Calculated properties

| Crystal | Space group | Case | Functional | Remark | Result | experimental value |
|---|---|---|---|---|---|---|
| BaO₆PbRu₂ | P4/mmm, no. 123 | - | DFT (r2SCAN) | - | spin polarisation near the Fermi level -56.36 % | - |
| Bi₂CrMn | Pnnm, no. 58 | - | DFT (PBEsol) | - | volume 21.5 Å³ per atom | - |
| PtS₂Se₂Sn | Pm, no. 6 | - | PBE+D3(BJ) | - | volume 21.4 Å³ per atom | - |
| CuGaO₈W₂ | P2, no. 3 | -4.5% biaxial strain in the (001) plane | DFT (PBE) | - | volume 10.5 Å³ per atom | - |
| Cd2ZnSTe2 | Imm2 | +2% biaxial strain in the (001) plane | HSE06@PBE | - | theoretical smallest direct gap 1.585 eV | - |
| B2 CoFe | - | - | DFT-LDA | doubtful | mean Fermi velocity 3.083 10⁵ m/s | - |
| alpha-O₃W | P4/nmm, no. 129 | -2% biaxial strain in the (001) plane | SevenNet-0 (machine-learned potential) | without LO-TO splitting | highest zone-center phonon 1061 cm⁻¹ | - |
| Co₂O₄Si | Fd-3m, no. 227 | - | DFT (r2SCAN) | - | density of states within about 0.4 eV of the Fermi level 0.586 states/eV per atom; spin polarisation near the Fermi level -99.95 %; largest spin moment on one atom 2.681 μB | Co2O4Si (Pnma): ordered moment = 3.9 μB (for Co, 4.2 K, Co1 (4a) site, neutron diffraction) |
| Ca₃In₂ | P4/mbm, no. 127 | - | DFT (PBE) | - | bulk modulus 30 GPa | - |
| AlCuPt | I4mm, no. 107 | - | PET-OMat-S (machine-learned potential) | without LO-TO splitting | highest zone-center phonon 271 cm⁻¹ | - |
| AgCuS | Cmcm, no. 63 | - | PBEsol+D3 | doubtful: it relaxed to a cell whose proportions differ from the given one's by over 8% | shear modulus (Hill average) 20.19 GPa; Young's modulus (Hill average) 55.03 GPa; Poisson's ratio (Hill average) 0.363; longitudinal speed of sound in a polycrystal 3.704 km/s; transverse speed of sound in a polycrystal 1.717 km/s | - |
| Fe₂Ni | P-3m1, no. 164 | - | rSCAN | - | magnetic moment 2.11 μB per atom | - |
| Se₄SnZr | - | sheet, -1% uniaxial strain along a shortest lattice vector | DFT (PBEsol) | - | transverse strain in the plane 0.416 % | - |
| HfNb2TiO8 | Pm | at 4 GPa | DFT (r2SCAN) | - | longest distance from O to its first shell of neighbours 2.094 Å; change in volume -1.624 % | - |
| AlGaO₃ | Pm-3m, no. 221 | - | DFT (PBEsol) | - | density 4.997 g/cm³; mean distance to the nearest neighbour 1.969 Å; lattice constant a 3.636 Å; mean distance from the Ga site to its 12 nearest neighbours 2.571 Å | - |
| Al₂CuRu | P4/mmm, no. 123 | - | DFT (PBEsol) | - | elastic Debye temperature 509.1 K | - |
| GeS₂ | P6₂22, no. 180 | - | DFT (r2SCAN) | - | electron effective mass 0.21 electron masses | - |
| YBi2O4Cl | P4/mmm | +1.5% biaxial strain in the (110) plane | DFT-LDA | - | volume 16.4 Å³ per atom | unstrained YBi2O4Cl (P4/mmm): volume = 16.46 Å³/atom (diffraction) |
| HgTe | F-43m | -1.6% uniaxial strain along [110] | MACE-MPA-0 (machine-learned potential) | - | energy relative to the unstrained cell 1.208 meV/atom; uniaxial stress, positive in tension -0.650 GPa | - |
| AlLuO3 | P3m1 | - | DFT-LDA | - | theoretical band gap 2.34 eV | - |
| Al₂AsP | P3m1, no. 156 | +3.6% shear strain between [1-100] and [0001] | DFT (PBEsol) | - | static dielectric constant 11.1 | - |
| Pt₂S₂SeSnTe₃ | - | sheet, +2.4% uniaxial strain along a shortest lattice vector | vdW-DF-cx | - | theoretical smallest direct gap 1.281 eV | - |
| Co₉Ni₂Pt | P4/mmm, no. 123 | - | DFT-LDA | - | magnetic moment 1.35 μB per atom | - |
| N₂ScY | P4/mmm, no. 123 | - | PBE+D2 | - | volume 13.0 Å³ per atom | - |
| orthorhombic Se₂Si | - | -0.75% biaxial strain in the (001) plane | HSE06@PBE | - | theoretical band gap 2.55 eV | unstrained Se2Si (phase not stated): band gap = 2.4 eV |
| zinc-blende CSn | - | - | PET-OMat-S (machine-learned potential) | - | Vickers hardness (empirical estimate) 13.23 GPa; longitudinal speed of sound in a polycrystal 5.968 km/s; transverse speed of sound in a polycrystal 3.639 km/s; elastic Debye temperature 470.9 K | - |
| CNNbZr | P4mm, no. 99 | +3% uniaxial strain along [001] | DFT (r2SCAN) | - | volume 12.0 Å³ per atom | - |
| GeSn | P6₃/mmc, no. 194 | - | DFT (PBE) | - | density of states within about 0.2 eV of the Fermi level 0.505 states/eV per atom | - |
| GeSb2Se4 | - | sheet | DFT (PBE) | doubtful: the gap is so narrow that the bands may be crossed or inverted | theoretical smallest direct gap 0.361 eV | - |
| CdCl₂ | R-3m, no. 166 | +3% biaxial strain in the (0001) plane, other dimensions held | PBE+D3 | doubtful | hole mass (harmonic mean over directions) 1.633 m_e | - |
| GePSbZn₂ | P4mm, no. 99 | at 1.5 GPa | vdW-DF-cx | - | density of states within about 0.2 eV of the Fermi level 0.321 states/eV per atom | - |
| Pb₃Si | P-4m2, no. 115 | - | DFT-LDA | - | formation energy 0.38 eV per atom | - |